{"formula": "9R-zinc monosulfide", "xc": "PET-OMat-S (machine-learned potential)", "volume per atom [Å³ per atom]": 20.2, "expt.": "ZnS (10-layer polytype, P63mc): volume = 19.76 Å³/atom (diffraction)"}
{"formula": "scandium(III) phosphate", "sg": "No. 63", "xc": "evGW0@r2SCAN", "calculated Eg^dir [eV]": 7.311}
{"formula": "Hf₄Ru₅In", "sg": "No. 123", "xc": "MACE-MPA-0 (machine-learned potential)", "min. optical phonon freq. at Γ (imag. as negative) [cm^-1]": 49.68}
{"formula": "Hf₅Ir", "sg": "No. 12", "xc": "DFT (LDA)", "ΔEf [eV per atom]": -0.33}
{"formula": "hexagonal tungsten monocarbide", "sg": "No. 187", "case": "-1.5% isotropic strain within the (11-20) plane", "xc": "DFT (LDA)", "density of electronic states g(E) within roughly 0.2 eV on either side of the Fermi level [states/eV per atom]": 0.152, "Fermi-surface average of vF [10⁵ m/s]": 5.646, "elastic strain energy [meV atom⁻¹]": 13.32, "average of the two in-plane principal stresses (tension taken as positive) [GPa]": -14.46}
{"formula": "InGeBi", "sg": "No. 8", "xc": "DFT-PBEsol", "θD^el [K]": 159.4}
{"formula": "Ni₃Sn₂Sb", "sg": "No. 123", "xc": "DFT-r2SCAN", "volume per atom [Å³ per atom]": 16.3}
{"formula": "Ba₂MnSeO₆", "sg": "No. 123", "xc": "DFT-r2SCAN", "remark": "not the ground state", "magnetization M [μB/atom]": 0.33}
{"formula": "C₁₀H₁₀I₂N₂Pd", "sg": "No. 12", "xc": "rVV10", "remark": "doubtful: the cell isn't fully relaxed", "conduction-band effective mass [m0]": 0.72}
{"formula": "Ga₂Al₄P₃Sb₃", "sg": "No. 115", "case": "-3.6% equibiaxial strain in (001), other strain components zero", "xc": "PBEsol+D3", "remark": "doubtful: the gap is so narrow that the bands may be inverted", "hole effective mass (harmonic mean over directions) [m0]": 0.209}
{"formula": "PtTe₂O₆F₂", "sg": "No. 147", "xc": "r2SCAN+rVV10", "ΔEf [eV per atom]": -0.96}
{"formula": "TaNbFe₄Pt₂", "sg": "No. 123", "case": "spin-paired calculation", "xc": "DFT-r2SCAN", "volume per atom [Å³ per atom]": 13.1}
{"formula": "HfZr3Ni2Ge2Si2", "sg": "Cm", "case": "-4.5% biaxial strain in the (010) plane", "xc": "MACE-MPA-0 (machine-learned potential)", "elastic strain energy [meV atom⁻¹]": 58.17, "average of the two in-plane principal stresses (tension taken as positive) [GPa]": -13.11}
{"formula": "EuCu₂Al₃", "sg": "No. 191", "xc": "rMS-RPBEl", "calculated band gap [eV]": 0.00}
{"formula": "SnZrSSe₃", "sg": "No. 11", "xc": "rev-vdW-DF2", "calculated band gap [eV]": 0.26}
{"formula": "HfZrCo2Cu2Zn2", "sg": "P-4m2", "xc": "DFT-r2SCAN", "magnetization M [μB/atom]": 0.39}